HfRuGa2 [Cmcm]; SevenNet-0 (machine-learned potential) (remark: doubtful: it relaxed to a cell whose proportions differ from the given one's by over 8%; without LO-TO splitting); ω_max(Γ): 230 cm-1
C3I3N3 [R-3c, rhombohedral], pressure: 3 GPa; DD-r2SCANH; theoretical energy band gap: 3.98 eV
InPd4NiSn2 [Amm2, orthorhombic]; PBEsol; D(E) averaged from about 0.2 eV below to about 0.2 eV above EF: 0.506 states/eV per atom
MoTe2 [P-6m2, hexagonal], pressure: 2 GPa; rev-vdW-DF2; average volume per atom: 25.0 Å³/atom [experiment: MoTe2 (P63/mmc) at ambient pressure: volume = 24.96 Å³/atom (diffraction)]
MnMo7 [P4/mmm, tetragonal], +1.6% biaxial strain parallel to (100); v2-sregTM; D(E) averaged from about 0.2 eV below to about 0.2 eV above EF: 0.768 states/eV per atom; spin polarization near the Fermi level: 29.61 %
CdGaSbS [R3m, rhombohedral], +3% biaxial strain parallel to (11-20); HSE06; theoretical direct band gap: 0.420 eV
Al2B3N3P2 [R3m, rhombohedral]; rev-vdW-DF2; average volume per atom: 10.3 Å³/atom
IrHgS4 [P2/m, monoclinic]; PBEsol; formation energy: -0.25 eV/atom